We ran PBEsol on tungsten trioxide (WO$_3$) (space group P$\bar{4}$2$_1$m, No. 113) (+1.5% biaxial strain in the (001) plane, other dimensions held) (remark: without LO-TO splitting) and found that its highest Γ-point phonon frequency is 1003 cm^-1.

When Sc3RuPt2 (space group P4/mmm) is calculated with rev-vdW-DF2, the density of electronic states g(E) within roughly 0.4 eV on either side of the Fermi level is 0.445 states/eV per atom.

When LaZn$_2$P$_2$ (lanthanum zinc phosphide) (space group I4/mmm, No. 139) is calculated with LDA, the density of electronic states g(E) within roughly 0.2 eV on either side of the Fermi level is 0.275 states/eV per atom.

We ran HSE03 on Lu$_6$Al$_2$O (lutetium aluminum oxide) (space group Fm$\bar{3}$m, No. 225) and found that its Poisson's ratio ν$_H$ in the Hill approximation is 0.226, its polycrystalline P-wave velocity is 3.783 km s⁻¹, its S-wave velocity of the polycrystalline material is 2.252 km s⁻¹ and its elastic Debye temperature θ$_D$ is 262.2 K.

We ran PET-OMAD-S (machine-learned potential) on intermetallic LaRu$_2$Al$_2$ (space group I4/mmm, No. 139) and found that its lowest zone-centre optic mode frequency (negative when imaginary) is 78.80 cm^-1.

When intermetallic ZrTiRu (space group I4mm, No. 107) is calculated with PBEsol, the orientationally averaged ρλ figure of merit is 9.102 10⁻¹⁶ Ω m², the ab-plane ρ × λ is 7.415 10⁻¹⁶ Ω m², the c-axis resistivity–mean free path product is 16.71 10⁻¹⁶ Ω m², the Poisson's ratio ν$_H$ in the Hill approximation is 0.310, the polycrystalline P-wave velocity is 5.650 km s⁻¹ and the S-wave velocity of the polycrystalline material is 2.963 km s⁻¹.

We ran r2SCAN on Ba$_3$As$_2$P$_4$N$_8$O$_6$ (space group P$\bar{1}$, No. 2) (+2.4% uniaxial strain along [001]) and found that its strain energy E$_s$ is 3.864 meV/atom and its σ$_{uniaxial}$ (tensile > 0) is 3.728 GPa.

When barium triselenide (BaSe$_3$) (space group Cmcm, No. 63) is calculated with rev-vdW-DF2, the heat of formation is -1.01 eV per atom.

When ordered NiSn$_{1.25}$Ge$_{0.75}$ (space group P$\bar{4}$3m, No. 215) (+2.4% uniaxial strain along [001], other dimensions held) is calculated with r2SCAN, the calculated band gap E$_g$ is 0.00 eV.

We ran PBEsol on intermetallic Ta$_5$Ru (space group C2/m, No. 12) (+1.5% uniaxial strain along [010]) and found that its volume is 16.9 Å3/atom.

When Ca$_2$PtH$_4$ (calcium platinum hydride) (space group I4/mmm, No. 139) is calculated with RPA@r2SCAN, the heat of formation is -0.64 eV per atom.

When BaMoAsO6 (space group P312) is calculated with SevenNet-l3i5 (machine-learned potential) (remark: without LO-TO splitting), the highest Γ-point phonon frequency is 716 cm^-1.

When Ga$_3$AlAsSb$_3$ (space group Pmm2, No. 25) is calculated with HSE06 (remark: doubtful), the directionally averaged hole effective mass (harmonic mean) is 0.129 mₑ.

We ran PBEsol on Ca2YMg3 (space group P4/mmm) and found that its elastic modulus C$_{33}$ is 37.50 GPa, its elastic modulus C$_{44}$ is 31.03 GPa, its isotropically averaged Drude plasma energy is 3.703 eV, its intraband plasma frequency ω$_p$ (E ∥ ab) is 3.832 eV, its orientationally averaged ρλ figure of merit is 14.52 10⁻¹⁶ Ω m² and its ab-plane ρ × λ is 13.86 10⁻¹⁶ Ω m².

We ran PET-MAD-S 1.6 (machine-learned potential) on LuMoO$_4$I (space group C2/m, No. 12) and found that its volume is 18.8 Å3/atom.

When Ag$_2$SrGeCl$_6$ (space group R3, No. 146) is calculated with evGW0@PBEsol, the calculated band gap E$_g$ is 4.87 eV.

When MgSiO3 (space group R32) is calculated with evGW@r2SCAN, the calculated band gap E$_g$ is 9.03 eV. Measurements on MgSiO3 (enstatite, Pbca) find a band gap of 8.8 eV (300 K, normal-incidence specular reflectance).

When Ba2Zn (space group I4/mcm) is calculated with PBEsol, the elastic modulus C$_{33}$ is 30.00 GPa, the elastic modulus C$_{44}$ is 4.14 GPa, the isotropically averaged Drude plasma energy is 3.105 eV, the intraband plasma frequency ω$_p$ (E ∥ ab) is 2.962 eV, the ħω_p,c is 3.374 eV and the orientationally averaged ρλ figure of merit is 20.03 10⁻¹⁶ Ω m².

When MgCd$_2$ZnO$_4$ (magnesium cadmium zinc oxide) (space group R3m, No. 160) is calculated with r2SCAN, the heat of formation is -1.65 eV per atom.

When thallium indium disulfide (TlInS$_2$) (space group R3m, No. 160) is calculated with r2SCAN, the volume is 24.2 Å3/atom. In experiments on TlInS2 (P63/mmc), the volume is 23.43 Å³/atom (diffraction).

We ran r2SCAN on AcBr2I (space group Cmcm) (+3% uniaxial strain along [010], other dimensions held) and found that its lowest zone-centre optic mode frequency (negative when imaginary) is 39.21 cm^-1, its average ε$_∞$ is 4.157 and its orientationally averaged refractive index in the long-wavelength limit is 2.039.

When Li$_3$InAg$_2$At$_6$ (space group P31m, No. 157) is calculated with r2SCAN, the heat of formation is -0.89 eV per atom.

We ran r2SCAN+SOC on V4AuSiC2 (space group P-6m2) and found that its density of electronic states g(E) within roughly 0.2 eV on either side of the Fermi level is 0.642 states/eV per atom.

We ran PBEsol on LiAuPbTe2 (space group P2/c) and found that its CBM effective mass is 0.35 mₑ.